Simulation summary

Formula & Symmetry & Theory & Volume [Å³/atom] & lab value \\
\hline
CuAu & C2/m & r²SCAN & 14.6 & CuAu (P4/mmm): volume = 14.39 Å³/atom (diffraction) \\
YMnTi2O6 & P42/nmc & r²SCAN & 10.9 & - \\
Zn2GaPN4 & I-4 & r²SCAN & 10.6 & - \\
Y$_2$Zn$_6$Th$_2$O$_6$S$_7$ & P$\bar{4}$m2, tetragonal & r²SCAN & 18.4 & - \\
GdBi$_{17}$Te$_{17}$Se$_{18}$S & Cm, monoclinic & r2SCAN+rVV10 & 32.1 & - \\
Pd$_3$Au$_8$In & P3m1, trigonal & r²SCAN & 17.1 & - \\
Mg$_2$Pt$_2$W$_3$MoS$_{16}$ & Cmm2, orthorhombic & r2SCAN+rVV10 & 26.7 & - \\
PbI$_2$ & Fd$\bar{3}$m, cubic & r2SCAN+rVV10 & 43.0 & PbI2 (R-3m): volume = 41.84 Å³/atom (diffraction) \\
Pd4Au3In & P4/mmm & r²SCAN & 16.4 & - \\
Y$_2$RuO$_6$ & P2$_1$/c, monoclinic & r²SCAN & 12.8 & - \\
NaHf$_2$Te$_3$ & P$\bar{6}$m2, hexagonal & r²SCAN & 26.2 & - \\
W$_2$Sn & P4/nmm, tetragonal & r²SCAN & 19.2 & - \\
PbUO$_4$ & Pbcm, orthorhombic & r²SCAN & 15.3 & - \\
ThRu$_3$ & Pmma, orthorhombic & r²SCAN & 18.0 & - \\
Cs2O & Fd-3m & r2SCAN+rVV10 & 32.0 & Cs2O (R-3m): volume = 33.10 Å³/atom (diffraction) \\
Li$_2$ZnSiTe$_2$Se$_2$ & Pc, monoclinic & r2SCAN+rVV10 & 25.3 & - \\